Calculated properties

With GGA-PBE, we obtain for the (111) surface plane of Al (Fm-3m) (film 18.7 angstroms in thickness) an average DOS within approximately ±0.2 eV of the Fermi level of 0.410 states/eV per atom.
Calculations on the (100) surface plane of Co2NiSi6 (I4/mmm) (film 3.8 angstroms in thickness) with LDA (remark: doubtful: it includes the strain energy of another functional's geometry) yield a surface formation energy of 1.93 J/m².
Calculations on the (100) surface plane of Cu3Al (Pmmn) (film 6.3 angstroms in thickness) with r²SCAN yield a work function φ of 4.83 eV.
With LDA, we obtain for the (11-20) surface of CdZnPF (P-6m2) (4.0 Å film) an average distance from each atom to its closest neighbor of 2.241 Å, a film thickness t from the outermost nuclear positions of 2.830 Å and a minimum distance between any two atoms of 2.239 Å.
Calculations on GaAl4PAs4 (R3m) with r²SCAN yield a volume of 22.4 Å³ per atom.
Calculations on the (101) surface of β-Cu2HgI4 (I-42m) (16.2 Å film) with r²SCAN yield a surface formation energy of 0.11 J/m².
Calculations on In3GaAl2As6 (P3m1) with GGA-PBEsol yield a theoretical gap between the highest occupied and lowest unoccupied levels of 0.055 eV.
Calculations on C substituting for P in BeY3PS4 (P-43m) (1 in 4) with GGA-PBE yield a net spin magnetisation per cell of 1 Bohr magnetons and a highest spin magnetic moment among all atomic sites of 0.161 Bohr magnetons.
With rev-vdW-DF2, we obtain for a freestanding sheet of 2H-VS2 (2-layer) an average DOS within approximately ±0.2 eV of the Fermi level of 0.478 states/eV per atom, a spin polarisation near the Fermi level of -18.18 % and a highest spin magnetic moment among all atomic sites of 0.759 Bohr magnetons.
With EAM (force field), we obtain for W12TaMo (P-1) a volume of 16.0 Å³ per atom.
Calculations on Pd4SiGe3 (Pm) with WC yield an E_f of -0.50 eV/atom.
Calculations on the (110) surface plane of PtNiGeSi (P4mm) (film 7.1 angstroms in thickness) with GGA-PBEsol yield a work function φ of 4.95 eV.
With r²SCAN, we obtain for A15 Ta3Sb a theoretical band-gap energy of 0.00 eV. Experimentally, it has a band gap of 0 eV (a metal, no gap).
With GGA-PBE, we obtain for the (11-20) surface of PtCuGaAs (P3m1) (7.6 Å film) a work function φ of 4.71 eV.
With optB88-vdW, we obtain for Al6InGeP6As2 (P1) (pair in the middle configuration) (remark: doubtful: it includes the strain energy of another functional's geometry) a pair interaction energy E_int (negative values indicate attraction) of -0.016 eV.
With GGA-PBE, we obtain for the (11-20) surface plane of CuInSSe (P3m1) (film 8.0 angstroms in thickness) a theoretical direct band gap of 0.584 eV. When bulk CuInSSe (alloy, I-42d) is measured, the band gap is 1.2 eV.
With PBE+D3, we obtain for LiCuAgTeS3I (P1) a theoretical band-gap energy of 1.05 eV.
Calculations on a neutral missing hydrogen atom (site 1 of 3) in Ba2H6CoO6 (P21/c) (periodic cell with 30 atoms) with HSE (remark: doubtful) yield a theoretical largest eigenvalue gap in the neighborhood of the Fermi level of 2.992 eV.
With GGA-PBEsol, we obtain for the (010) surface plane of ZrPtSi (Pnma) (film 5.9 angstroms in thickness) a theoretical band-gap energy of 0.00 eV.
With AM05, we obtain for quaternary Heusler VFeCoAl (F-43m) an average DOS within approximately ±0.2 eV of the Fermi level of 0.878 states/eV per atom, an average band velocity magnitude at E_F of 1.639 10⁵ m/s, a spin polarisation near the Fermi level of 66.69 % and a highest spin magnetic moment among all atomic sites of 0.521 Bohr magnetons.
Calculations on a neutral N interstitial in LiSrN (P42/mmc) (24-atom cell) with GGA-PBE yield a maximum host-atom displacement Δr_max of 0.630 Å.
Calculations on a neutral missing beryllium atom in bromellite (BeO) (periodic cell with 36 atoms) with LDA yield a theoretical largest eigenvalue gap in the neighborhood of the Fermi level of 7.084 eV and a theoretical gap between the highest occupied and lowest unoccupied levels of 0.000 eV. Experiment gives undoped BeO (P63mc) a band gap of 10.5 eV (300 K, average over anisotropy).
Calculations on a neutral missing barium atom in BaMg4Si3 (P4/mmm) (periodic cell with 32 atoms) with GGA-PBEsol yield an average outward breathing displacement of the defect's nearest neighbours of -0.039 Å and a maximum host-atom displacement Δr_max of 0.103 Å.
Calculations on a sheet of HfSnN2Cl2 with PET-OMat-S (machine-learned potential) yield an E_f of -1.10 eV/atom.